First-principles data

Crystal & Symmetry & Case & Method & Remark & Result & experimental value \\
\hline
CsSe3 & P-1, no. 2 & - & LDA & - & average electron effective mass 0.95 m0 & - \\
chalcopyrite CuGaTe2 & - & ε = +1% along [110], all other strain components zero & PBEsol & - & E_strain 0.810 meV per atom; σ (uniaxial, tension positive) 0.962 GPa; hole eff. mass (directional harmonic avg.) 0.097 m0 & CuGaTe2 (I-42d): hole mass = 0.65 m_e (powder, doped, 300 K, density-of-states mass from measured Seebeck and Hall data) \\
WAg5Zn4 & P4/mmm & - & HSE06 & - & average volume per atom 15.9 Å³ per atom & - \\
Hf3Mn2Ag & P4/mmm, no. 123 & pressure: 5 GPa & HSEsol & - & average volume per atom 16.2 Å³ per atom & - \\
NbVNi4 & Pmmn, no. 59 & - & HSE06 & - & D(E) averaged from about 0.4 eV below to about 0.4 eV above EF 0.571 states/eV per atom & - \\
BaCdPt & P4/nmm, no. 129 & - & BLYP & - & ΔHf -0.81 eV per atom & - \\
Sc2InS & R-3m, no. 166 & - & PBEsol & - & D(E) averaged from about 0.2 eV below to about 0.2 eV above EF 0.495 states/eV per atom; average band velocity magnitude at EF 4.022 10⁵ m/s; Hill shear modulus 45.40 GPa; Hill-averaged Young's modulus 115.0 GPa; elastic stiffness c11 141.6 GPa; elastic stiffness c12 36.17 GPa & - \\
CsK2RhO2 & I4/mmm, no. 139 & +3% biaxial (001) strain at constant perpendicular cell length & vdW-DF-cx & - & highest spin moment of any atom 1.274 μ_B & - \\
MgLi2GeSe4 & I-42m, no. 121 & - & PBEsol0 & - & calculated minimum direct energy gap 3.305 eV & - \\
YNi3B2 & P6/mmm, no. 191 & at the lattice parameters of YRh3B2 & vdW-DF2 & - & magnetic moment 0.00 μB per atom & - \\
Cd4PbTe5 & R-3m, no. 166 & - & LDA & doubtful & D(E) averaged from about 0.2 eV below to about 0.2 eV above EF 0.347 states/eV per atom & - \\
TiPt2Al4 & R-3m, no. 166 & - & PBEsol & - & D(E) averaged from about 0.2 eV below to about 0.2 eV above EF 0.579 states/eV per atom; spin polarization ratio near the Fermi energy 54.24 %; highest spin moment of any atom 0.482 μ_B & - \\